compound; symmetry; case; functional; remark; volume [Å^3/atom]; lab value
cubic perovskite BaVO₃; -; -1.5% [111] uniaxial strain; MACE-MPA-0 (machine-learned potential); -; 12.8; -
VRh2Ga; I4/mmm; -; MACE-MPA-0 (machine-learned potential); -; 13.8; -
K3Li2Nb5O15; P4/mbm; +3% biaxial strain in the (110) plane; r²SCAN; -; 13.3; -
Ge₂S₂SeTe; Cm; -; rev-vdW-DF2; -; 23.0; -
Sc₄Rh₃Cu; P4/mmm; -; MACE-MPA-0 (machine-learned potential); -; 16.9; -
HgBr₂; Cmc2₁; -; rev-vdW-DF2; -; 32.6; volume 32.73 Å³/atom (diffraction)
Zr2WTiTe8; C2/m; -3% biaxial strain in the (100) plane; rev-vdW-DF2; -; 26.5; -
Rb₂GeClBr₅; I4mm; +0.8% isotropic strain within the (001) plane; PET-MAD-S 1.6 (machine-learned potential); -; 31.7; -
ordered Sn₀.₂₅Ge₀.₇₅; R3m; under 1.5 GPa pressure; GGA-PBEsol; -; 25.1; -
CrAg₃; I4/mmm; -; DFT-LDA; -; 15.6; -
Sr3PbSn2O9; P-3m1; at 16 GPa; GGA-PBEsol; -; 12.8; -
kawazulite (Bi₂Te₂Se); -; -; PET-MAD-S 1.6+D3(BJ) (machine-learned potential); -; 32.6; -
Rb₂VBr₅; I4mm; -0.8% [001] uniaxial strain; SevenNet-l3i5 (machine-learned potential); -; 38.2; -
Ca2SnO4; Pbam; -; PET-MAD-S 1.6 (machine-learned potential); -; 13.0; volume 13.02 Å³/atom (diffraction)
orthorhombic antiperovskite Ca₃SiO; Pnma; -; HSE; -; 20.9; volume 20.98 Å³/atom (diffraction)
BaRhO₆Br; P312; -; GGA-PBEsol; doubtful: two programs disagree under PBEsol; 14.7; -
ZnBAsO5; P3121; -; HSE; -; 10.3; -
Y₁₂AlSn₃; P4/mmm; -; BEEF-vdW; -; 28.0; -
Zr₃Ti₂VNi₂; C2; -; r²SCAN; -; 16.7; -
CaAgBi₂; P4/nmm; -; GGA-PBEsol; -; 26.1; -
AgBiTe₂; R-3m; initially P-3m1; PET-OMAD-S (machine-learned potential); -; 28.2; AgBiTe2 (P-3m1): volume 29.89 Å³/atom (diffraction)
Bi₂SbS₄; Imma; -; PET-OMat-S (machine-learned potential); -; 27.1; -
Y₃Cu₃SeS₅; P31m; -; PET-OMat-S (machine-learned potential); -; 20.9; -
CsBiSSe; R3m; +1.6% biaxial strain in the (0001) plane; HSE; -; 32.9; -
TaCr₃S₈; R-3m; parallel spin configuration; mBEEF; -; 19.5; -
double perovskite Ba₂YNbO₆; -; -; GGA-PBEsol; -; 14.8; volume 14.99 Å³/atom (diffraction)
In₃TiSn₂O₆; C2/m; -; GGA-PBEsol; -; 15.0; -
Ag₃P; Pm-3m; -; WC; -; 26.4; -
HgCl₂; Pnma; -; HSE06+D3; -; 29.3; volume 27.37 Å³/atom (diffraction)
FeGaAl; I4mm; under 8 GPa pressure; r²SCAN; -; 11.9; -
NiWSe4; P2/c; -; GGA-PBEsol; -; 18.5; -
Ag₂CuAl₃; P4/mmm; -; SevenNet-l3i5 (machine-learned potential); doubtful: it relaxed to a cell whose proportions differ from the given one's by over 8%; 15.7; -